| Crystal | Symmetry | Case | Functional | Remark | Calculated energy band gap [eV] | experimental value |
|---|---|---|---|---|---|---|
| zirconium molybdate | - | nanosheet | HSEsol | - | 4.72 | - |
| TaNbC2 | P4/mmm | at 2.5 GPa | PBE | - | 0.00 | - |
| gallium aluminum arsenide Ga5AlAs6 | #8 | - | HSE06@PBE | - | 1.06 | - |
| hafnium zirconium tin oxide HfZr2SnO8 | #38 | [001], [100] shear strain component = +6.75% | HSE06@PBE | - | 4.67 | - |
| α-cesium chloride | - | - | HSE06@PBE | - | 6.49 | band gap 8.3 eV (CsCl type, mostly low-temperature values) |
| ScInN2 | R-3m | at 12 GPa | GW (G0W0@PBEsol) | - | 3.15 | - |
| Bi3SbTe6 | - | nanosheet | HSE06@PBE | - | 1.26 | - |
| chromium trioxide | #40 | [001] axis strained uniaxially by +0.75% | HSE06 | doubtful: the step to a band edge, which was taken from another method's bands, may not hold here | 3.24 | unstrained CrO3 (Ama2): optical gap 2.0 eV |
| gallium aluminum oxide GaAlO3 | #8 | - | HSE06@PBE | - | 4.76 | GaAlO3 (alloy, R-3c): band gap 6.45 eV (film, XPS energy-loss onset) |
| NaLiSe2 | P-3m1 | - | HSEsol | - | 1.18 | - |
| calcium palladium germanide CaPd2Ge2 | #139 | +3% equibiaxial strain in (001) | SCAN | - | 0.00 | unstrained CaPd2Ge2 (I4/mmm): band gap 0 eV (a metal, no gap) |
| Pb4P2S5Te2 | R-3m | - | r2SCAN+rVV10 | - | 0.28 | - |
| niobium vanadium oxide NbV3O8 | #12 | - | HSEsol | - | 0.00 | - |
| α-boron | - | -2.4% equibiaxial strain in (10-10) | HSE06 | - | 1.91 | unstrained B (phase not stated): band gap 1.55 eV (298 K) |
| InB5As6 | #8 | - | PBEsol | - | 0.55 | - |
| beta-silicon nitride | - | 4 GPa, relaxed from the P63 structure | PBEsol0 | - | 6.48 | Si3N4 (amorphous) at ambient pressure: band gap 5.0 eV (298 K) |
| bismuth selenide | #62 | -4.5% equibiaxial strain in (010) | HSEsol | - | 1.00 | unstrained Bi2Se3 (tetradymite, R-3m): band gap 0.27 eV (298 K) |
| GaAl4As5 | R3m | -1.2% uniaxial strain along [0001] | LDA | - | 1.23 | - |
| LaYGa2O6 | P4/mmm | - | RPBE | - | 3.03 | - |
| copper tantalum sulfide CuTaS3 | #62 | - | HSE06 | - | 1.06 | band gap 1.24 eV (photoluminescence) |
| cobalt(II,III) oxide | #227 | - | HSE03 | - | 2.88 | - |
| SnSiO4 | #82 | - | PBE+D3(BJ) | - | 3.25 | - |
| In2YAlN4 | Pm | - | PBE0@PBE | - | 2.50 | - |
| NaAuBr2 | R-3m | - | GW (G0W0@PBE) | - | 2.05 | - |